Calculated properties

DFT (PBEsol) run on VWNi₈ (space group Pmmm), superlattice with 1/1 periodicity (remark: doubtful: the average over energy may be far from the value at the Fermi level itself, and can even change the other way) finished: DOS near E_F (about ±0.4 eV) = 1.391 states/eV per atom
r2SCAN meta-GGA run on B2 VRu finished: density = 9.442 g/cm3, average nearest-neighbor distance = 2.590 angstrom, unit-cell edge length a = 2.990 angstrom, mean Ru–neighbor distance (12 nearest neighbors) = 2.723 angstrom; vs expt.: a = 2.99 Å (diffraction)
OFR2 run on Zr₃AlC (space group Pm3̄m) finished: cell volume per atom = 18 Å3/atom
HSE06 hybrid DFT run on BeMg₂SSe₂ (space group Imm2) finished: hole effective mass (harmonic mean over directions) = 0.552 m₀